DFT (PBEsol) predicts that the Al4Co2Cu(101) surface (I4/mmm, tetragonal) (slab thickness = 11.0 Å) has a magnetic moment of 0.18 μB per atom.
HSE12s gives the AsMnNb(10-10) surface (P-62m, hexagonal) (slab thickness = 11.1 Å) (remark: not the ground state) a magnetic moment of 1.12 μB per atom.
DFT (r2SCAN) gives the (10-11) surface of LaMn6Sn4Ge2 (P6/mmm) (4.1 Å film) a magnetic moment of 1.93 μB per atom.
HISS predicts that Fe7Si (I4/mmm, tetragonal) has a magnetic moment of 2.39 μB per atom.
rVV10 gives a two-dimensional structure of Cl2O2Os (I4/mmm, tetragonal) (3-layer) (remark: doubtful: the cells may be in different spin or electronic states, so their differences needn't come from the stated change) a magnetic moment of 0.00 μB per atom.
HSE12s gives rosiaite-type manganese antimonate a magnetic moment of 0.56 μB per atom. In the lab, it shows a saturation moment per atom of 0.5444 μB (powder, in a saturating field, 2.4 K, pulsed-field magnetisation up to 25 T).
PBEsol+SOC predicts that the (11-20) surface of Li3NdBi2 (P-3m1) (4.7 Å film) has a magnetic moment of 0.53 μB per atom.
vdW-DF2 predicts that Al2Co3GaZn (C2/m, monoclinic) has a magnetic moment of 0.06 μB per atom.
DFT (PBEsol) predicts that the Co6IrNi5(001) surface (Immm, orthorhombic) (slab thickness = 10.4 Å) has a magnetic moment of 1.19 μB per atom.
DFT (PBEsol) gives the Mg2NiO3(11-20) surface (P-3m1, trigonal) (slab thickness = 6.0 Å) a magnetic moment of 0.31 μB per atom.
HSEsol gives the CoNiPt2(110) surface (Pmm2, orthorhombic) (slab thickness = 8.6 Å) (remark: doubtful: the cells may be in different spin or electronic states, so their differences needn't come from the stated change) a magnetic moment of 1.02 μB per atom.
DFT (PBEsol) predicts that L12 Co3Cr (remark: doubtful) has a magnetic moment of 0.08 μB per atom.
DFT (r2SCAN) gives the Al5CoCu3Ni(110) surface (P4mm, tetragonal) (slab thickness = 4.1 Å) a magnetic moment of 0.12 μB per atom.
DFT (r2SCAN) gives Co2Se3Ti (P2_1/m, monoclinic) a magnetic moment of 0.63 μB per atom.
r2SCAN+D3(BJ) predicts that a two-dimensional structure of AgP2S6V (P2/c, monoclinic) (1 monolayer) (remark: not the ground state) has a magnetic moment of 0.20 μB per atom.
DFT (PBEsol) gives Ba2Fe3O9Sr (P-3m1, trigonal) a magnetic moment of 0.70 μB per atom.